DFT results

1. orthorhombic Mg2LaPd [Cmcm, no. 63], Cd atom occupying a Mg lattice site, site fraction 1/12: DFT (PBEsol) electronic density of states near the Fermi level (within about 0.4 eV) 0.571 states/eV per atom
2. Zr2C [P-3m1]: hybrid DFT (HSE06) volume per atom 17.3 Å³/atom
3. orthorhombic BaCu2Ga5(010) slab [Immm, no. 71], 14.2 Å thick layer: r²SCAN+SOC work function 3.93 eV
4. Ca2HfPt4Ga3 [P-4m2], neutral Hf interstitial, 30-atom cell: DFT (PBEsol) electronic density of states near the Fermi level (within about 0.4 eV) 0.493 states/eV per atom
5. trigonal PtNi2Cu3(11-20) slab [P3m1, no. 156], 7.8 Å thick layer: hybrid DFT (HSE06) (remark: doubtful: it includes the strain energy of another functional's geometry) surface formation energy 1.58 J/m²
6. KH2NiPO5 [Pmn21], (100) surface, 11.0 Å film: DFT (PBEsol) surface formation energy 0.45 J/m²
7. C15 LaCo2 [Fd-3m]: WC (remark: doubtful: a missing or small moment may come from starting with too little spin, or none) electronic density of states near the Fermi level (within about 0.4 eV) 1.778 states/eV per atom, maximum local spin moment 0.000 Bohr magnetons
8. triclinic Sr2In4O7N [P1, no. 1], dopants on nearby sites: vdW-DF-C09 total spin magnetic moment of the cell 2 Bohr magnetons, maximum local spin moment 0.718 Bohr magnetons
9. Cd3Zn2S2Te3 [Imm2]: DFT (PBEsol) hole effective mass mh* harmonically averaged over directions 0.199 m_0, shear modulus (VRH average) 18.09 GPa, isotropic Young's modulus in the Voigt–Reuss–Hill (VRH) scheme 48.66 GPa, VRH Poisson's ratio 0.345, longitudinal wave velocity of the polycrystalline aggregate 3.720 km s⁻¹
10. orthorhombic SnGe7 [Imm2, no. 44], neutral Ge monovacancy (site 5 of 7), Ge-rich environment, 32 atoms per supercell: PET-MAD-S 1.6 (machine-learned potential) energy of formation 1.88 eV
11. tetragonal LaAuIn5 [P4/mmm, no. 123], neutral La on the Au site, 28-atom cell, chemical potentials of the pure elements: DFT (PBEsol) energy of formation 2.79 eV
12. rhombohedral KCrSeTe(11-20) slab [R3m, no. 160], 7.9 Å thick layer: HISS calculated electronic band gap 0.96 eV
13. L10 CoNi(110) slab, 6.9 Å thick layer: r²SCAN+SOC electronic density of states near the Fermi level (within about 0.2 eV) 0.925 states/eV per atom, maximum local spin moment 2.083 Bohr magnetons, magnitude of the largest atomic orbital magnetic moment 0.086 Bohr magnetons
14. monoclinic B4PAs2Sb [Cm, no. 8]: PET-MAD-S 1.6 (machine-learned potential) volume per atom 14.1 Å³/atom
15. HfSTe [Pm], sheet, 2 layers: r²SCAN+D3(BJ) work function 4.99 eV
16. CsHg2GaSe4, (001) film, about 9 Å thick (on the ordered crystal's own axes), with Cu for the outermost Hg: hybrid DFT (HSE06) (remark: doubtful: a missing or small moment may come from starting with too little spin, or none) maximum local spin moment 0.000 Bohr magnetons
17. tetragonal LiAgGa2Se4 [I-4, no. 82], I atom occupying a Se lattice site, site fraction 1/20: DFT (r2SCAN) substitutional energy 1.79 eV
18. tetragonal SrTiO3 [I4/mcm], Br substituting for O (6-fold site), 1 in 24: DFT (PBEsol) substitutional energy 5.00 eV
19. Mg2PbS3, (11-20) film, about 8 Å thick (on the ordered crystal's own axes): DFT (PBEsol) EA 3.27 eV
20. rhombohedral Hf7Nb12Mo2W7C21 [R3, no. 146], two widely spaced dopants: hybrid DFT (HSE06) electronic density of states near the Fermi level (within about 0.4 eV) 0.209 states/eV per atom
21. rhombohedral MgYAu4Zn2(11-20) slab [R-3m, no. 166], 6.7 Å thick layer: hybrid DFT (HSE06) (remark: doubtful) electronic density of states near the Fermi level (within about 0.2 eV) 0.375 states/eV per atom
22. tetragonal CrPd14Ga [P4/mmm, no. 123], neutral Cr on the Pd site (site 2 of 5), 32-atom simulation cell: r²SCAN+rVV10 (remark: doubtful) total spin magnetic moment of the cell 9.082 Bohr magnetons
23. Cu3Au-type MnPt3: DFT (PBEsol) volume per atom 14.5 Å³/atom [expt.: volume 14.83 Å³/atom (diffraction)]
24. monoclinic Hf2Te3Se3 [Pm, no. 6]: rVV10 shear modulus (VRH average) 18.03 GPa, isotropic Young's modulus in the Voigt–Reuss–Hill (VRH) scheme 46.63 GPa, frequency of the highest optical mode at Γ in the computed cell 208.0 cm^-1, enthalpy of mixing ΔH_mix from the P-1 end members HfTe3 and HfSe3 5.637 meV per atom, VRH Poisson's ratio 0.293